DFT results

amorphous In-Zn mixed oxide with a molar In-to-Zn ratio of 1:1, O atom (bonded to 2 In and 2 Zn; 3.30 Å from the defect) at interstitial H (charge -1; as H on metal; nearest metals In at 1.8 Å, Zn at 2.3 Å, Zn at 2.7 Å, Zn at 2.9 Å and Zn at 3.0 Å) | DFT (r2SCAN) (remark: not checked against measurements; a learned potential made the glass; usually not the lowest form at this charge; includes a lasting rearrangement of the glass; without the cell's charged background, about 0.2 eV higher per unit of positive charge; with the core hole its sign may differ) | initial-state O 1s core-level binding energy shift relative to the O average in the defect-free film: 0.02 eV | defect-induced initial-state shift in the O 1s binding energy of the same atom: -0.01 eV
Heusler LuCu2In, cell and coordinates from the r²SCAN meta-GGA | HSE06 + Boltzmann transport with a constant mean free path (remark: the same calculation in r2SCAN missed its lab check; the mean Hall coefficient's sign depends on the scattering that is assumed) | ordinary RH at 295 K (low-field limit, negative if electron-like): -0.145 ×10⁻¹⁰ m³/C
bare Ta(110), ordered monolayer of the thiol C6H6S (R-SH → RS* + ½ H2, R = phenyl), 4.35 molecules per nm², 2 per cell | r2SCAN+rVV10 on rev-vdW-DF2 geometries (remark: not checked against measurements) | ΔE_rxn per molecule (vs uncoated surface + gas, negative if favourable): -3.39 eV | work function of the bare surface: 5.01 eV
amorphous InGaZnO4 of low density (5.24 g/cm³), H atom (neighbours Zn at 1.74 Å (which has 3 O), Zn at 1.76 Å (4 O); nearest O at 2.39 and 2.49 Å) with the most spin in its sphere at interstitial H (charge 0; as H on metal; nearest metals Zn at 1.7 Å, Zn at 1.8 Å, In at 3.0 Å, Zn at 3.1 Å and Ga at 3.5 Å) | HSE06 on r2SCAN geometries (remark: a learned potential made the glass; the structure isn't a minimum in HSE06; this form is never the stable one in HSE06) | site-projected s spin magnetisation (PAW sphere): 0.225 electrons
gaseous Sn(SiMe3)Cl3, name: trichloro(trimethylsilyl)tin | r2SCAN-D4//ωB97X-D3(BJ) (remark: not checked against measurements) | vertical IP: 9.38 eV | adiabatic ionization potential: 8.81 eV | adiabatic EA: 1.69 eV | anion vertical electron detachment energy (VEDE): 3.09 eV
e + BH2I → H + BHI+ + 2e (dissociative ionization, gas phase) | PBE0-D3(BJ)//ωB97X-D3(BJ) (remark: not checked against measurements) | reaction threshold energy from thermochemistry at 0 K: 11.66 eV
polar orthorhombic (Pca21) HfO2 with Co on 9.38% of the cation sites and compensating vacancies on 4.69% of the O sites, 0 GPa, Hf29Co3O61 quasirandom supercell, single configuration | DFT-PBEsol (remark: not checked against measurements) | unit-cell edge length a: 5.189 Å | b: 5.015 Å | c: 5.042 Å
gaseous Rh(acnac)3, acnac: 4-methylamino-3-penten-2-onato | PBE0-D3(BJ) | dipole moment: 2.69 D | E_HOMO: -5.12 eV | calculated HOMO-LUMO energy gap: 4.49 eV | E_ZPE: 1221.2 kJ mol⁻¹ | S°(298 K): 758 J/(mol K) | ω of the strongest IR band (harmonic): 1570 cm-1
Zr4Al3 in P6/mmm, Zr-Al divacancy | DFT-PBEsol (remark: the same calculation in r2SCAN missed its lab check on diffusion in compounds; a lower path may exist) | migration energy along the c axis: 2.08 eV | Ea of diffusion along [001], formation energy included, stoichiometric material at 300 °C: 6.23 eV
GaN (0001) growth surface, 2×2, with N adatoms and H surface coverage, reaction CH3(g) + H* → CH4(g) (abstraction by a radical) at a surface N adatom, cell cross-section 1.05 nm² parallel to the surface | ωB97M-V//r2SCAN+rVV10 (remark: not checked against measurements) | reaction energy after desorption of the gaseous product, relative to the separated reactants: 0.26 eV | reaction energy from separated reactants to adsorbed products, before desorption: 0.18 eV | desorption energy of the gas-phase product: 0.08 eV
gaseous InMe(CF3)⁺, singlet, cation of: methyl(trifluoromethyl)indium | ωB97X-D3(BJ) | In Hirshfeld charge: 0.96 e | net Hirshfeld charge on the Me ligand: 0.07 e | Hirshfeld charge on the CF₃ group: -0.02 e
Ru (elemental ruthenium) in P6_3/mmc, Ca_Ru at the unstable stacking fault along the 1/3[1-100] slip path on (0001) | DFT (r2SCAN) | Bader charge on Ca at the site closest to the fault plane: 1.17 e | nearest-neighbor distance of Ca on the site nearest the fault plane: 2.705 Å | Bader charge of Ca far from the fault: 1.14 e | shortest bond length of Ca in the bulk-like region away from the fault: 2.742 Å | relaxation volume far from the fault: 7.8 Å³
Si (elemental silicon) in Fd-3m, B interstitial at the 90° Shockley partial dislocation, Burgers vector 1/6⟨112⟩, line along ⟨110⟩, glide plane (111), core structure: glide set, with the double-period reconstruction, one defect per 15.4 Å of line | HSE06 on r2SCAN geometries (remark: not checked against measurements) | thermodynamically stable defect charge state at the core, midgap Fermi level: 0.00 e | lowest-formation-energy charge state in the bulk crystal, EF at midgap: 1 e | core-site defect level (+1/0) above bulk Ev: 0.12 eV | core-site defect level (0/-1) above bulk Ev: 0.76 eV | charge transition level ε(+1/-1) in the bulk, relative to the VBM: 0.89 eV
free-standing (111) slab of polar orthorhombic (Pca21) HfO2 with 5 cation layers, polar along c, each face carrying 1 HF per 45 Å² surface cell | r2SCAN on r2SCAN+rVV10 geometries (remark: not checked against measurements) | relative energy of the parent bulk polymorph, referenced to bulk monoclinic P21/c: 61.7 meV per cation
Ge(111)-H surface, reaction SiH2Cl2(g) + H* → SiHCl2* + H2(g) (exchange with a surface group; the two bonds swap partners) at a surface Ge atom, cell cross-section 1.25 nm² parallel to the surface | transition-state theory on rev-vdW-DF2//r2SCAN+rVV10 (remark: not checked against measurements) | log10 of the reaction rate per free site in s⁻¹ from the gas at 1 Torr and 300 °C: -15.0 | log10 of the reaction rate per free site in s⁻¹ from the gas at 1 Torr and 400 °C: -12.4 | log10 of the reaction rate per free site in s⁻¹ from the gas at 1 Torr and 500 °C: -10.5 | log10 of the rate constant in s⁻¹ from the adsorbed state at 300 °C: -5.5 | log10 of the rate constant in s⁻¹ from the adsorbed state at 400 °C: -2.8
TiRh3 in Pm-3m | RPBE + Boltzmann transport (remark: the same calculation in r2SCAN missed its lab check) | resistivity due to electron-phonon scattering at 295 K: 13.8 μΩ·cm | resistivity due to electron-phonon scattering at 373 K: 17.7 μΩ·cm | resistivity due to electron-phonon scattering at 673 K: 32.4 μΩ·cm
α-cristobalite SiO2(101) with a single-silanol density of 4.9 nm⁻², reaction O-SiH2I* + H → O-SiH2* + HI (ligand's removal by a hydrogen atom; following O-H* + SiH2I2 → O-SiH2I* + HI; the grafted Si is bonded to one O of the surface), calculated in a cell of 1.63 square nanometers | HSE06-D3(BJ)//r2SCAN+rVV10 with a CCSD(T) cluster correction (remark: not checked against measurements; no other adsorption site was searched) | reactant adsorption energy (negative if bound): 0.08 eV
D023 zirconium trialuminide | r2SCAN+rVV10//rev-vdW-DF2 | heat of formation: -0.5 eV atom⁻¹ [measured: formation enthalpy -206.4 kJ/mol (D023 tetragonal (tI16), 298 K, solution calorimetry in liquid Al)]
In-Ga-Zn oxide (amorphous, 1:2:1 metal atomic ratio), O atom (bonded to 2 In and 1 Ga; 3.67 Å from the defect) at an O vacancy (charge +2; the missing O was bonded to 1 In and 2 Ga; nearest metals Ga at 2.1 Å, In at 2.4 Å, Ga at 2.5 Å, Ga at 3.2 Å and Ga at 3.4 Å) | DFT (r2SCAN) (remark: not checked against measurements; a learned potential made the glass; without the cell's charged background, about 0.2 eV higher per unit of positive charge; with the core hole its sign may differ) | initial-state O 1s core-level binding energy shift relative to the O average in the defect-free film: -0.24 eV | defect-induced initial-state shift in the O 1s binding energy of the same atom: 0.07 eV
interstitial H in amorphous Ga-Zn-O with an Ga/Zn atomic ratio of 5/1, model 8 (174 atoms/cell) | r2SCAN + transition-state theory (remark: a learned potential made the glass; the activation energy is too high, to judge by measurements) | diffusion activation energy of the defect (charge state +1, 100–400 °C): 1.22 eV | base-10 logarithm of the diffusivity prefactor D0 in cm²/s in the +1 charge state, 100–400 °C: -0.9
gas-phase reaction WF6(NH2Me) → WF6 + MeNH2 | r2SCAN-D4//PBE0-D3(BJ) (remark: this method missed its lab check) | reaction enthalpy for bond cleavage at 298 K: 64.8 kJ mol⁻¹
hexagonal La2O3 in P-3m1, vacancy of La, charge -2, spin 1/2, about Cs symmetry, nucleus: La with 7 O at 2.31 to 2.79 Å, 2.73 Å from the atom with the most spin, mean of 2 alike | hybrid DFT (HSE06) (remark: this charge is never the stable one; the state is in doubt; the isotropic part lacks core polarization) | smallest-magnitude principal value of the ¹³⁹La hyperfine tensor: 4.99 MHz | principal ¹³⁹La hyperfine coupling of second-largest magnitude: -12.9 MHz | principal ¹³⁹La hyperfine coupling of largest magnitude: -13.0 MHz
gaseous Et2O, name: diethyl ether | CCSD(T)//ωB97X-D3(BJ) | vertical IP: 9.86 eV | adiabatic ionization potential: 9.56 eV
gaseous AlMe(NEt2), name: (diethylamido)(methyl)aluminium | ωB97M-V//ωB97X-D3(BJ) (remark: not checked against measurements) | vertical IP: 6.90 eV | adiabatic ionization potential: 5.55 eV | vertical electron affinity (VEA): 0.73 eV | adiabatic EA: 1.11 eV | anion vertical electron detachment energy (VEDE): 1.34 eV